DFT results

We ran HSE06 on CaPb2Te3 (space group Immm) (+1% uniaxial strain along [010]) and found that its calculated E_g^dir is 1.876 eV.

When Ga3BP4 (space group I-42m) (at 3 GPa) is calculated with MVS, the calculated E_g^dir is 1.590 eV.

When AgCuIn2Te4 (space group I-42m) is calculated with r2SCAN, the calculated E_g^dir is 0.209 eV.

When InGa5P2As4 (space group Pm) (+2.4% biaxial strain in the (001) plane, other dimensions held) is calculated with HSE06, the calculated E_g^dir is 0.968 eV, the hole conductivity effective mass (directional harmonic mean) is 0.139 m_0, the elastic strain energy is 14.34 meV/atom and the mean biaxial stress (tension positive) is 3.949 GPa.

When C2H6Hg (space group P21/c, #14) (pressurized to 0.5 GPa) is calculated with HSE06+D3, the calculated E_g^dir is 5.353 eV.

We ran evGW0@r2SCAN on In2ZnAg2S5 (space group Cm, #8) and found that its calculated E_g^dir is 1.276 eV.

We ran HSE06 on GeFBr (space group P21/m, #11) (lattice parameters set to SnFBr values) and found that its calculated E_g^dir is 4.058 eV and its hole conductivity effective mass (directional harmonic mean) is 0.794 m_0.

When CaTiO3 (orthorhombic perovskite, Pnma) is measured, the smallest direct gap is 3.5 eV (Gamma-Gamma, approximate). We ran LDA on cubic calcium titanate and found that its calculated E_g^dir is 2.309 eV.

When C2H6N10S2 (space group P-1) (at 1.5 GPa) is calculated with HSE06+D3(BJ), the calculated E_g^dir is 3.370 eV.

When ordered CdS0.75Se0.25 (space group Pm, #6) ([100], [001] shear strain component = +4.5%) is calculated with HSE06, the calculated E_g^dir is 1.904 eV, the hole conductivity effective mass (directional harmonic mean) is 0.469 m_0, the elastic strain energy is 2.594 meV/atom and the shear component of the stress tensor is 0.694 GPa.

We ran DSH on FeNb2S6 (space group Cm) and found that its calculated E_g^dir is 1.990 eV.

We ran PBEsol on BeMg3SeTe3 (space group Amm2) and found that its calculated E_g^dir is 2.032 eV.

We ran HSE06@PBE on SnKSb (space group P63mc, #186) and found that its calculated E_g^dir is 0.495 eV.

In experiments on unstrained AgAlS2 (chalcopyrite, I-42d), the band gap is 3.13 eV. We ran evGW0@r2SCAN on chalcopyrite silver aluminum sulfide (space group I-42d, #122) ([110], [001] shear strain component = +4.5%) and found that its calculated E_g^dir is 3.395 eV.

We ran r2SCAN on Al4ZrGeS10 (space group Amm2) and found that its calculated E_g^dir is 1.072 eV.

In experiments on ZnV2O6 (C2/m), the smallest direct gap is 2.6 eV (powder, diffuse reflectance). We ran PBEsol on ZnV2O6 (space group C2) and found that its calculated E_g^dir is 2.551 eV.

We ran GW (G0W0@HSE06) on Ti4PbO9 (space group C2, #5) and found that its calculated E_g^dir is 5.163 eV.

When YGe3O6H3 (space group R3m, #160) is calculated with mBJ, the calculated E_g^dir is 3.148 eV.

When C6H16Ga2Cl4N2 (space group P-1, #2) is calculated with rVV10, the calculated E_g^dir is 4.339 eV.

When ZrTi3Se12 (space group Cm) (-0.5% uniaxial strain along [100]) is calculated with HSE06+D3, the calculated E_g^dir is 0.916 eV, the elastic strain energy is 0.248 meV/atom and the uniaxial tensile stress (negative in compression) is -0.491 GPa.

When HgB2C8N8 (space group P-3m1, #164) is calculated with HSE06+D3, the calculated E_g^dir is 6.500 eV.

We ran PBEsol on SrSbO3 (space group C2/m, #12) and found that its calculated E_g^dir is 1.652 eV.

As measured, CdSe (P63mc) has a band gap of 1.74 eV (300 K). When CdSe (space group P63/mmc) (started as NiAs type) is calculated with HSE06+D3(BJ), the calculated E_g^dir is 1.089 eV.

When Bi2Au2O2SSe (space group P4mm, #99) is calculated with revM11, the calculated E_g^dir is 5.641 eV.

When CsPo (space group Pbam) is calculated with r2SCAN+SOC, the calculated E_g^dir is 0.733 eV.

We ran r2SCAN on Zr3Ca4O10 (space group I4/mmm, #139) (pressurized to 4 GPa) and found that its calculated E_g^dir is 4.017 eV.

When ScHg2AgSe2S2 (space group P1, #1) is calculated with B1WC, the calculated E_g^dir is 1.715 eV.

When corundum-type Ta2Mg4O9 (ε_biax = +1% in the (11-20) plane) is calculated with r2SCAN0, the calculated E_g^dir is 7.030 eV.

Experimentally, HgS (P3221) has a band gap of 2.1 eV (red form). When α-mercury sulfide is calculated with rev-vdW-DF2, the calculated E_g^dir is 1.179 eV.

We ran HSE06 on CdAu2SiSe4 (space group I-42m, #121) and found that its calculated E_g^dir is 0.399 eV and its hole conductivity effective mass (directional harmonic mean) is 0.132 m_0.

We ran r2SCANh on NaAu3HfTe4 (space group P-43m) (+1.2% biaxial strain in the (001) plane) and found that its calculated E_g^dir is 1.595 eV.

Measurements on La2O3 (C-form, Ia-3) find an optical gap of 5.6 eV (film, onset of strong absorption, UV absorption edge). When C-type lanthanum oxide is calculated with HSE06, the calculated E_g^dir is 5.127 eV.